Formula	Symmetry	System	Functional	Remark	Maximum zone-center phonon frequency (no LO-TO splitting) [cm⁻¹]	experiment
cubic AlFeNiTa	F4̄3m	on the lattice of TaFeIrAl	r2SCAN	without LO-TO splitting	280	-
pyrite-type N₂Si	-	+2% uniaxial strain along [111], other dimensions held	r2SCAN	without LO-TO splitting	1005	-
LuTaO4	P2/c	-	PBEsol	without LO-TO splitting	805	-
CrMo2Pd6Zn3	Cmmm	-	r2SCAN	not the ground state; without LO-TO splitting	227	-
rhombohedral O₂SrTl₂	R3̄m	-	r2SCAN+D3(BJ)	without LO-TO splitting	430	-
InGaNSb	Pmn21	-	PET-OMat-S (machine-learned potential)	doubtful: it relaxed to a cell whose proportions differ from the given one's by over 8%; without LO-TO splitting	594	-
K3RbCl4	Cmmm	-	PBEsol	without LO-TO splitting	152	-
cubic AlAuLiY	F4̄3m	-	MACE-MPA-0 (machine-learned potential)	without LO-TO splitting	332	-
3R-moly disulfide	R3m	+1% uniaxial strain along [1-100]	GFN1-xTB (tight binding)	doubtful: it relaxed to a cell whose proportions differ from the given one's by over 8%; without LO-TO splitting	401	unstrained MoS2 (P63/mmc): highest zone-centre phonon 470 cm⁻¹ (300 K, infrared reflectivity)
hexagonal LuNiZn	P6̄2m	-	SevenNet-l3i5 (machine-learned potential)	without LO-TO splitting	202	-
monoclinic CdMg₂Se₄Zn	Cm	-1.6% biaxial strain in the (001) plane	PBEsol	without LO-TO splitting	304	-
rhombohedral GaO₃Y	R3̄c	-	HSE06	without LO-TO splitting	735	-
hexagonal CCu₃	P6₃22	-	MACE-MPA-0 (machine-learned potential)	without LO-TO splitting	537	-
tetragonal Fe₂Mn₂Ni	I4mm	-	PBEsol	doubtful; without LO-TO splitting	313	-
trigonal EuInLaZn₃	P3m1	-	r2SCAN	without LO-TO splitting	182	-
zircon-type hafnium(IV) silicate	-	+4.5% shear strain between [110] and [001]	PBEsol	without LO-TO splitting	1020	unstrained HfSiO4 (I41/amd): highest zone-centre phonon 1018 cm⁻¹ (Raman spectroscopy)